Calculated properties

| Crystal | Symmetry | System | Method | Remark | Result | expt. |
|---|---|---|---|---|---|---|
| C3Hf2Ti | P-3m1, #164 | V_C^× defect (next to 6 Hf), 24 atoms per supercell, pure elements as reference | DFT-PBEsol | - | E_form 1.38 eV | - |
| FePS3 | C2/m | - | rev-vdW-DF2 | - | lattice constant a 5.831 Å; b 10.15 Å; lattice constant c 6.566 Å; density 3.271 g/cm³; average nearest-neighbor distance 2.130 Å; cell angle beta (conventional cell) 107.1 deg | a = 5.934, b = 10.294, c = 6.709 Å (single crystal, single-crystal XRD, on the paper's own axes), density 3.1 g/cm³ (X-ray density, X-ray diffraction) |
| Co2Si3TaZr2 | Cmc21, #36 | V_Ta^× defect, 48-atom simulation cell | DFT-PBE | - | DOS within ~0.4 eV of E_F 0.682 states/eV per atom | - |
| NaCl-type SeSn | - | (001) surface plane, film thickness 6.0 Å | DFT-PBEsol | doubtful: it includes the strain energy of another functional's geometry | E_surf 0.15 J/m2 | - |